Simulation summary

Crystal, Symmetry, Case, experiment, Theory, Calculated band gap [eV]
BaNb2O6, #12, -2.4% strain applied along the [001] axis, "unstrained BaNb2O6 (C2221): band gap = 3.77 eV (powder, diffuse reflectance)", evGW0@PBEsol, 5.76
ilmenite MgTiO3, -, -, band gap = 3.7 eV (geikielite), HSE, 5.37
ZrTiNb2N4, #25, -, -, r²SCAN, 0.00
Ca2ZnNi2, #71, ε_biax = +0.8% in the (100) plane, -, HSE, 0.00
TaWVC3, #146, -, -, HSE12s, 0.00
2H-VTe2, P63/mmc, -, -, HSE, 0.36
Ta3P5, Cmcm, -, -, HISS+SOC, 0.00
Ti3Fe3Ir3In2Ga, Imm2, -, -, GGA-PBEsol, 0.00